Calculated properties

compound, space group, case, observed, theory, result
MoReS2Se2, #8, +1.6% biaxial strain parallel to (100), -, PBE+D3(BJ), unit cell dimension a 12.35 Å; unit-cell parameter b 3.222 Å; lattice parameter c 5.643 Å; theoretical density 7.545 g/cm^3; average nearest-neighbor distance ⟨dNN⟩ 2.431 Å; shortest Mo–X distance (X in the first shell) 2.401 Å
AuAgSn3, C2, -, -, GGA-PBEsol, unit cell dimension a 6.363 Å; unit-cell parameter b 11.76 Å; lattice parameter c 6.348 Å; theoretical density 9.277 g/cm^3; average nearest-neighbor distance ⟨dNN⟩ 2.766 Å; interaxial angle β in the conventional cell 94.86 °
AlN8ScY6, #12, -, -, GGA-PBEsol, unit cell dimension a 21.84 Å; unit-cell parameter b 3.340 Å; lattice parameter c 5.816 Å; theoretical density 5.643 g/cm^3; average nearest-neighbor distance ⟨dNN⟩ 2.337 Å; interaxial angle β in the conventional cell 95.44 °
BrCu2P, #160, -, -, GGA-PBE, unit cell dimension a 3.642 Å; lattice parameter c 21.08 Å; theoretical density 4.896 g/cm^3; average nearest-neighbor distance ⟨dNN⟩ 2.281 Å
Cr2K3NaO8, #164, at a pressure of 3 GPa, "Cr2K3NaO8 (P-3m1) at ambient pressure: a = 5.858, c = 7.523 Å; Cr2K3NaO8 (hexagonal, P-3m1) at ambient pressure: density 2.767 g/cm³", r²SCAN, unit cell dimension a 5.670 Å; lattice parameter c 7.348 Å; theoretical density 3.021 g/cm^3; average nearest-neighbor distance ⟨dNN⟩ 1.900 Å; shortest Na–X distance (X in the first shell) 2.272 Å; longest Na bond length in the first coordination shell 2.272 Å
C7Ge3Si2, #8, -, -, GGA-PBE, unit cell dimension a 18.45 Å; unit-cell parameter b 2.865 Å; lattice parameter c 5.080 Å; theoretical density 4.456 g/cm^3; average nearest-neighbor distance ⟨dNN⟩ 1.730 Å; interaxial angle β in the conventional cell 96.39 °
GaIn2P3, #119, -3% biaxial strain parallel to (001), -, GGA-PBEsol, unit cell dimension a 3.924 Å; lattice parameter c 17.78 Å; theoretical density 4.757 g/cm^3; average nearest-neighbor distance ⟨dNN⟩ 2.435 Å; shortest In–X distance (X in the first shell) 2.503 Å; longest In bond length in the first coordination shell 2.512 Å
C2SiZr, #160, +0.8% uniaxial deformation along [0001], -, GGA-PBEsol, unit cell dimension a 3.280 Å; lattice parameter c 17.02 Å; theoretical density 4.503 g/cm^3; average nearest-neighbor distance ⟨dNN⟩ 1.976 Å; shortest Zr–X distance (X in the first shell) 2.114 Å; longest Zr bond length in the first coordination shell 2.257 Å
Co3RuSi8, #166, -1.2% uniaxial deformation along [1-100], -, GGA-PBE, unit cell dimension a 3.760 Å; lattice parameter c 38.88 Å; theoretical density 5.210 g/cm^3; average nearest-neighbor distance ⟨dNN⟩ 2.309 Å; shortest Co–X distance (X in the first shell) 2.262 Å; longest Co bond length in the first coordination shell 2.335 Å
cesium hexafluoroniobate, #148, -1% uniaxial deformation along [0001], "unstrained CsNbF6 (R-3): a = 7.866, c = 8.162 Å (diffraction)", GGA-PBEsol, unit cell dimension a 7.991 Å; lattice parameter c 8.052 Å; theoretical density 3.802 g/cm^3; average nearest-neighbor distance ⟨dNN⟩ 2.057 Å; shortest Nb–X distance (X in the first shell) 1.905 Å; longest Nb bond length in the first coordination shell 1.905 Å
GeMoSi7W3, #38, +3% biaxial strain parallel to (010), -, r²SCAN, unit cell dimension a 3.322 Å; unit-cell parameter b 6.365 Å; lattice parameter c 16.17 Å; theoretical density 8.904 g/cm^3; average nearest-neighbor distance ⟨dNN⟩ 2.637 Å; shortest Ge–X distance (X in the first shell) 2.685 Å
AlGaIn2OS5, #8, -1.2% uniaxial deformation along [010], -, r²SCAN, unit cell dimension a 15.55 Å; unit-cell parameter b 3.541 Å; lattice parameter c 7.186 Å; theoretical density 4.356 g/cm^3; average nearest-neighbor distance ⟨dNN⟩ 2.268 Å; shortest S–X distance (X in the first shell) 2.248 Å
B5InN4P2, #38, at a pressure of 4.5 GPa, -, PBE+D3(BJ), unit cell dimension a 6.018 Å; unit-cell parameter b 2.818 Å; lattice parameter c 15.50 Å; theoretical density 3.624 g/cm^3; average nearest-neighbor distance ⟨dNN⟩ 1.577 Å; average In-site bond length (3 nearest neighbors) 2.037 Å
InAlPSb, Pmm2, -, -, GGA-PBEsol, unit cell dimension a 4.205 Å; unit-cell parameter b 4.272 Å; lattice parameter c 6.007 Å; theoretical density 4.532 g/cm^3; average nearest-neighbor distance ⟨dNN⟩ 2.522 Å; shortest P–X distance (X in the first shell) 2.437 Å
Au2Ge2Te5, #164, "P-3m1 ordered phase, 29% dissimilar pairs", -, GGA-PBEsol, unit cell dimension a 4.145 Å; lattice parameter c 14.98 Å; theoretical density 8.769 g/cm^3; average nearest-neighbor distance ⟨dNN⟩ 2.865 Å
PtS4Se4Sn2Zr, -, "freestanding sheet, +1.5% in-plane uniaxial strain perpendicular to the shortest lattice vector", -, r²SCAN, unit cell dimension a 7.363 Å; unit-cell parameter b 13.11 Å; average nearest-neighbor distance ⟨dNN⟩ 2.537 Å; vertical distance between the top and bottom atoms 3.272 Å; shortest Se–X distance (X in the first shell) 2.529 Å; longest Se bond length in the first coordination shell 2.708 Å